## NiZnInSb in P3m1, trigonal, (11-20) surface plane, 4.2 Å slab
PBE results
DOS within ~0.2 eV of E_F: 0.871 states/eV per atom

## InGa2As3 in R3, Ti substituting for In (site 2 of 2), 1 in 4
LDA results
remark: doubtful: the moment doesn't fit the electron count, so bands are partly filled on this k-mesh
net spin magnetization integrated over the cell: 0.875 Bohr magnetons
highest spin magnetic moment among all atomic sites: 0.738 Bohr magnetons

## ordered GaTe0.5Se0.5 in P6_3mc, hexagonal, 2D form, layer count 1
revTPSS results
hole eff. mass (directional harmonic avg.): 0.194 mₑ

## V3B4 in Immm, orthorhombic
LDA results
DOS within ~0.2 eV of E_F: 0.408 states/eV per atom

## ordered In0.5Al0.5N in Cm, monoclinic, neutral indium vacancy (V_In), +1% biaxial epitaxial strain on (10-10) (ordered-phase indexing), 32-atom simulation cell
HSE06@PBE results
remark: doubtful
calculated largest eigenvalue gap in the neighborhood of the Fermi level: 0.887 eV
expt.: In0.5Al0.5N (alloy, wurtzite, P63mc): optical gap = 2.56 eV (film, sputtered on sapphire, degenerate n-type 10^20-10^21 cm-3, Burstein-Moss shifted)

## MgZn2-type ZrOs2, (10-10) surface plane, 9.0 Å slab
PBEsol results
vacuum work function: 4.07 eV

## SrHfSb4 in Aem2, orthorhombic, scandium incorporated on the hafnium sublattice (Sc_Hf), 1 in every 4 substituted
PBE results
DOS within ~0.4 eV of E_F: 0.459 states/eV per atom

## Ti2VCN2 in P3m1, trigonal, neutral titanium vacancy (Vac_Ti) (next to 6 N), 24-atom simulation cell
r2SCAN results
DOS within ~0.4 eV of E_F: 0.323 states/eV per atom

## Yb2SO in P4/mmm, tetragonal
MACE-MPA-0 (machine-learned potential) results
cell volume per atom: 18.0 A^3/atom

## TaWMo in Fmm2, (100) surface, 6.4 Å film
PBEsol results
γ_surf: 3.87 J m⁻²

## TiNbAl6 in C2/m, monoclinic, germanium incorporated on the aluminum sublattice (Ge_Al) (next to 8 Al, 1 Nb and 3 Ti), 1 in every 18 substituted
PW91 results
remark: doubtful: it includes the strain energy of another functional's geometry
substitutional energy: 0.16 eV

## HfZrO4 in Pc, (010) surface, 15.1 Å film
LDA results
ionization potential (IP): 7.21 eV

## AgCdSb in F-43m, cubic, (110) surface plane, 9.3 Å slab
MACE-MPA-0 (machine-learned potential) results
γ_surf: 0.46 J m⁻²

## YSc3In2P3N3 in C2/m
MACE-MPA-0 (machine-learned potential) results
cell volume per atom: 17.6 A^3/atom

## Li3NbS4 in P-43m, cubic, silver incorporated on the lithium sublattice (Ag_Li), 1 in every 12 substituted
optB88-vdW results
substitutional energy: 2.02 eV

## ordered TlCl0.5Br0.5 in R-3m, rhombohedral, (11-20) surface plane, 4.5 Å slab
PET-MAD-S 1.6 (machine-learned potential) results
γ_surf: 0.12 J m⁻²

## TaMoS3Se in P3m1
r2SCAN+rVV10 results
DOS within ~0.4 eV of E_F: 0.360 states/eV per atom

## ordered Sn0.5Si0.5O2 in P-42_1m, tetragonal, (100) surface plane, 9.1 Å slab
PBE results
calculated direct band gap: 1.840 eV

## manganese phosphorus trisulfide, neutral manganese vacancy (V_Mn) in a sheet, 30-atom simulation cell
PBE results
remark: not the ground state
calculated energy gap between occupied and unoccupied states: 0.000 eV

## ordered Sn0.5Si0.125Ge0.375 in P3m1, trigonal, neutral silicon vacancy (V_Si), 32-site supercell, all Δμ = 0 relative to the elemental phases
PET-MAD-S 1.6 (machine-learned potential) results
formation energy: 0.28 eV

## ordered KSnAs0.5Sb0.5 in P3m1, trigonal, (11-20) surface plane, 4.3 Å slab
PBE0@PBE results
calculated direct band gap: 1.866 eV

## tetragonal yttrium dicarbide
r2SCAN results
DOS within ~0.4 eV of E_F: 0.257 states/eV per atom

## In2AlAsSb2 in P3m1, trigonal, selenium incorporated on the antimony sublattice (Se_Sb) (next to 1 Al and 3 In), 1 in every 8 substituted
PBEsol results
remark: doubtful
DOS within ~0.4 eV of E_F: 0.145 states/eV per atom

## LaNi2Si in R-3m
PBEsol results
cell volume per atom: 16.9 A^3/atom
expt.: volume = 17.63 Å³/atom (293 K, diffraction)

## HfTiO4 in P-421m, (100) surface, 9.5 Å film
HSE06 results
calculated direct band gap: 4.618 eV

## NaLiS2 in P3m1, neutral Li vacancy (site 3 of 4), 48-atom cell, from the pure elements
PBE results
formation energy: 2.28 eV

## ordered In0.25Ga0.25Al0.5P in R3m, rhombohedral, (11-20) surface plane, 9.8 Å slab
PBEsol results
mean nearest-neighbour (NN) spacing: 2.366 angstrom
film thickness measured between the outermost atomic centers: 8.759 angstrom
shortest interatomic distance: 2.308 angstrom

## AgAl in P-3m1, trigonal, (10-10) surface plane, 5.1 Å slab
WC results
remark: doubtful
DOS within ~0.2 eV of E_F: 0.377 states/eV per atom

## ZrTi2N3 in Immm
PET-OMAD-S (machine-learned potential) results
remark: without LO-TO splitting
highest phonon wavenumber at q = 0 (without LO–TO splitting): 587 1/cm

## TaMoN in P4/nmm, tetragonal, (100) surface plane, 7.7 Å slab
PBE results
γ_surf: 3.13 J m⁻²

## Th2CoN3 in Immm, orthorhombic
PET-OMat-S (machine-learned potential) results
cell volume per atom: 14.1 A^3/atom

## ordered Zr0.5Ti0.5PCl in Pm, monoclinic, 2D form, 3-layer
r2SCAN+rVV10 results
remark: doubtful
ionization potential (IP): 6.72 eV